Simulation summary

Calculations on monoclinic samarium orthoniobate with DFT (LDA) yield an average volume per atom of 12.3 A^3/atom. As measured, BaTiO3 (P4mm) has a volume of 12.86 Å³/atom (diffraction). With hybrid DFT (HSE06), we obtain for tetragonal barium titanium oxide (space group P4mm) an average volume per atom of 12.9 A^3/atom. With PET-OMat (a learned potential that was trained on PBE), at its own relaxed structure and not DFT's, we obtain for MnPd (space group Pm-3m) (remark: in space group P4/mmm) an E_f of -0.17 eV atom⁻¹. Experimentally, CsGdCdSe3 (Cmcm) has a = 4.278, b = 15.832, c = 11.155 Å (153 K, diffraction, on the paper's own axes). With PBE0, we obtain for CsGdCdSe3 (space group Cmcm) an a-axis length of 4.324 Å, a cell length b of 16.183 Å and a unit-cell parameter c of 11.275 Å.